DFT results

- VRh in No. 65: r²SCAN (remark: without LO-TO splitting) top zone-centre optical mode 328 cm^-1
- As2O2Te in No. 139: r²SCAN (remark: doubtful) E_f -0.31 eV atom⁻¹
- MnFeB2 in No. 38, +3% biaxial strain in the (001) plane: AM05 net magnetic moment μ 0.77 μB per atom; vs experiment: unstrained MnFeB2 (alloy, Pnma): saturation moment per atom = 0.6816 μB (magnetometry)
- MnFe2Al3 in No. 65: HISS net magnetic moment μ 0.00 μB per atom
- LaIrZn in No. 187: rev-vdW-DF2 DOS near EF (about ±0.2 eV) 0.493 states/eV per atom, mean magnitude of the group velocity on the Fermi surface 4.168 10⁵ m/s, arithmetic mean of the Voigt and Reuss shear moduli 14.76 GPa, E_Hill 42.13 GPa, second-order elastic constant C11 139.2 GPa, second-order elastic constant C12 130.8 GPa
- SrNiSi3 in No. 42: TM DOS near EF (about ±0.4 eV) 0.312 states/eV per atom
- InAl4N5 in No. 82: HSE theoretical Eg (direct) 4.132 eV; vs experiment: Al0.8In0.2N (alloy, P63mc): band gap = 4.44 eV (film, in the basal plane, 300 K, spectroscopic ellipsometry)
- CsRb3K2As2 in P3m1, +1% uniaxial strain along [0001]: HSE theoretical band gap 0.51 eV
- Ti4Ga3Si5 in No. 8: PET-OMat-S (machine-learned potential) lowest zone-center optical phonon frequency (negative if imaginary) 109.4 cm^-1
- Ta3AlC2 MAX phase, at 16 GPa: r²SCAN relative change in volume ΔV/V0 -5.780 %
- AlIn2GaO4F4 in No. 8: r²SCAN B0 126 GPa
- KRhS2 in No. 164: r²SCAN lowest zone-center optical phonon frequency (negative if imaginary) 106.5 cm^-1
- VCoSi in No. 189: SCAN DOS near EF (about ±0.2 eV) 0.738 states/eV per atom, spin polarization near the Fermi level 23.53 %, maximum spin magnetic moment on a single atom 1.001 μB
- Al8P4As3Sb in No. 156, -2.25% uniaxial strain along [11-20], other dimensions held: r²SCAN (remark: without LO-TO splitting) top zone-centre optical mode 475 cm^-1
- PtTiNb2S8 in P3m1: r2SCAN+D3(BJ) DOS near EF (about ±0.4 eV) 0.364 states/eV per atom
- WMoSn in No. 139, -0.5% biaxial strain in the (001) plane: HSE DOS near EF (about ±0.2 eV) 0.219 states/eV per atom, strain energy Es 1.282 meV/atom, mean in-plane stress σ∥ (positive = tensile) -1.987 GPa
- Hf4RhZn in No. 123: GGA-PBEsol DOS near EF (about ±0.4 eV) 0.653 states/eV per atom
- Cd2ICl3 in No. 8: rVV10 B0 21 GPa
- Cs2Se (cesium selenide) in No. 43: GGA-PBEsol static εr 8.7
- KMnTe2 in No. 119: GGA-PBEsol lowest zone-center optical phonon frequency (negative if imaginary) 50.96 cm^-1
- marcasite FeTe2 in Pnnm, at 3 GPa: LDA volume 19.3 A^3/atom; vs experiment: FeTe2 (Pnnm) at ambient pressure: volume = 21.44 Å³/atom (diffraction)
- GdScO2 in R-3m, at 12 GPa: LDA theoretical band gap 0.00 eV
- YAuS2 in P2/m: r²SCAN volume 23.4 A^3/atom
- Ta3MoN4 in No. 187: HSE lowest zone-center optical phonon frequency (negative if imaginary) 161.0 cm^-1
- Ca3Cu2Zn2P4 in No. 164, -1.5% uniaxial strain along [0001]: r²SCAN (remark: without LO-TO splitting) top zone-centre optical mode 327 cm^-1
- CuCNSe in R3m: GGA-PBEsol lowest zone-center optical phonon frequency (negative if imaginary) 121.8 cm^-1, mean clamped-ion dielectric constant 5.019, κl,avg (300 K) 3.564 W/m-K, κL perpendicular to c at 300 K 2.758 W/m-K, phonon thermal conductivity along the c-axis at 300 K 5.177 W/m-K, isotopically pure lattice thermal conductivity κ_pure at 300 K, averaged over x, y and z 3.578 W/m-K
- Si5C2Ge3 in No. 160, at 6 GPa: HSE theoretical band gap 0.00 eV
- Ta3B2 in No. 127: r²SCAN DOS near EF (about ±0.2 eV) 0.261 states/eV per atom
- 33R-SiC in R3m, +3% biaxial strain in the (0001) plane: GGA-PBEsol volume 10.9 A^3/atom; vs experiment: unstrained SiC (P3m1): volume = 10.35 Å³/atom (diffraction)
- RhAl3 in No. 129: PET-OMat-S (machine-learned potential) volume 15.2 A^3/atom
- CdSe (cadmium selenide) in No. 160, on the lattice of CdS: GGA-PBEsol (remark: doubtful) mean clamped-ion dielectric constant 7.482, n_avg (long-wavelength limit, mean over directions) 2.735; vs experiment: unstrained CdSe (P63mc): refractive index = 2.5 (300 K); unstrained CdSe (wurtzite, P63mc): electronic permittivity = 5.98 (averaged)
- Kr (krypton) in No. 194: HSE06+D3 lowest zone-center optical phonon frequency (negative if imaginary) 18.10 cm^-1